Simulation summary

At the GGA-PBEsol level, NbTi3Si2Ge2 in Pmmm shows a formation energy of -0.51 eV per atom.

According to GW (G₀W₀@PBE), LiI (lithium iodide) in Fm-3m has a theoretical smallest direct gap of 6.076 eV. Experimentally, LiI (Fm-3m) has a band gap of 6.1 eV (rock salt, mostly low-temperature values).

At the GGA-PBE level, CaBi2O4 in Fd-3m shows an energy relative to the R3m structure of 32.63 meV/atom.

According to GGA-PBE, Ba2TiVS6 in P-3m1 has a formation energy of -1.69 eV per atom.

According to PW91, TaRu in R-3m has a density of states within about 0.2 eV of the Fermi level of 1.196 states/eV per atom and a mean Fermi velocity of 4.343 10⁵ m/s.

At the PET-OMAD-S (machine-learned potential) level, NaZn4As3 in P4/mmm shows a volume of 19.9 Å³ per atom. In the lab, NaZn4As3 (R-3m) shows a volume of 20.61 Å³/atom (200 K, diffraction).

At the GGA-PBE level, ZrCd2 in I4/mmm shows a density of states within about 0.2 eV of the Fermi level of 0.660 states/eV per atom and a mean Fermi velocity of 5.240 10⁵ m/s.

At the GGA-PBE level, In2Ga2PSb3 in R3m shows a volume of 30.8 Å³ per atom.